With GGA-PBEsol, we obtain for Fe2SbO in Imma an average volume per atom of 15.3 Å3/atom. Calculations on C26H12F2N2O4 in P21/c (under 1 GPa) with r2SCAN+D3(BJ)-ATM (remark: doubtful: the cell isn't fully relaxed) yield an average volume per atom of 9.5 Å3/atom. In experiments on C26H12F2N2O4 (P21/c) at ambient pressure, the volume is 10.64 Å³/atom (295 K, diffraction). With PET-OMAD-S (machine-learned potential), we obtain for CuSnSb2 in I-42d an average volume per atom of 29.0 Å3/atom. Calculations on AlIn2Se3 in P1 (+1.2% [010] uniaxial strain) with HSE06+D3 yield an average volume per atom of 28.6 Å3/atom. With rigid-ion Morse (force field), we obtain for CaZrSiGeO7 in P1 (-0.8% biaxial strain in the (001) plane) an average volume per atom of 13.0 Å3/atom. With rev-vdW-DF2, we obtain for MoPt2 in Immm (under 4 GPa) an average volume per atom of 15.0 Å3/atom. As measured, MoPt2 (Immm) at ambient pressure has a volume of 14.77 Å³/atom (diffraction). Calculations on ordered In0.6Al0.4P in C2/m (biaxial ε_∥ = +1.2%, (001) plane) with PET-OMat-S (machine-learned potential) yield an average volume per atom of 19.4 Å3/atom. Calculations on HfNb2P in Cmcm (under 20 GPa) with GGA-PBEsol yield an average volume per atom of 15.5 Å3/atom. Calculations on NaBaZnSb in F-43m with LDA yield an average volume per atom of 28.8 Å3/atom. With LDA, we obtain for uranium monoarsenide in P63/mmc an average volume per atom of 28.2 Å3/atom. Experiment gives UAs (Fm-3m) a volume of 23.96 Å³/atom (diffraction). With SevenNet-l3i5 (machine-learned potential), we obtain for CsHgNO3Cl2 in P63/mmc an average volume per atom of 23.3 Å3/atom. Calculations on Ti4FeRh in P4/mmm (-1.5% [110] uniaxial strain) with MS-PBEl yield an average volume per atom of 14.7 Å3/atom. Calculations on Eu2CuH6 in P-3m1 with MACE-MPA-0 (machine-learned potential) yield an average volume per atom of 10.2 Å3/atom. Calculations on Fe6CoNi5 in P2/m (under 9 GPa) with PET-OMat-S (machine-learned potential) yield an average volume per atom of 10.1 Å3/atom. With SevenNet-l3i5 (machine-learned potential), we obtain for Ti2Ru7 in Fmmm an average volume per atom of 15.0 Å3/atom. With rev-vdW-DF2, we obtain for ordered Sn0.5Ge0.5SSe in Cm (biaxial ε_∥ = +2%, (100) plane) an average volume per atom of 23.4 Å3/atom. Calculations on HfIrIn5 in P4/mmm with GGA-PBEsol yield an average volume per atom of 21.3 Å3/atom. Calculations on Li2AgP in Cmcm with PET-OMAD-S (machine-learned potential) yield an average volume per atom of 16.2 Å3/atom. With SevenNet-0 (machine-learned potential), we obtain for CaYSeS in P4mm an average volume per atom of 23.5 Å3/atom. With PET-OMat-S (machine-learned potential), we obtain for ordered SrMn2Sn0.5Si1.5 in Amm2 an average volume per atom of 19.0 Å3/atom. With PET-MAD-S 1.6 (machine-learned potential), we obtain for LaAlTiO5 in C2/c (biaxial ε_∥ = +3%, (001) plane) an average volume per atom of 13.1 Å3/atom. Calculations on NaO2Cl in Cmcm with HSE yield an average volume per atom of 16.3 Å3/atom. With AM05, we obtain for Co3GaC in Pm-3m an average volume per atom of 10.0 Å3/atom. Calculations on LiBSe2 in I-42d with rSCAN yield an average volume per atom of 17.7 Å3/atom. Calculations on GaAl3BAs5 in R3m with GGA-PBEsol yield an average volume per atom of 21.1 Å3/atom. Calculations on V3WSi2C6 in P3m1 with r²SCAN yield an average volume per atom of 11.3 Å3/atom. With GFN1-xTB (tight binding), we obtain for NbW8 in I4/mmm (biaxial ε_∥ = +1.5%, (001) plane) an average volume per atom of 17.0 Å3/atom. Calculations on Hf2CrNi in P4/mmm with GGA-PBEsol yield an average volume per atom of 15.6 Å3/atom. With HSE06+D3, we obtain for SiH4 in C2/c (at 6 GPa) (remark: doubtful: two programs disagree under rev-vdW-DF2) an average volume per atom of 8.4 Å3/atom. Calculations on RhNiZnGa in F-43m (biaxial ε_∥ = +3.6%, (110) plane) with LDA yield an average volume per atom of 12.6 Å3/atom. Calculations on Y3Cu4Ge4 in Immm (+3% [001] uniaxial strain) with r²SCAN yield an average volume per atom of 17.8 Å3/atom. Calculations on Ru6In5Sn in Cmmm with PET-OMat-S (machine-learned potential) yield an average volume per atom of 16.9 Å3/atom.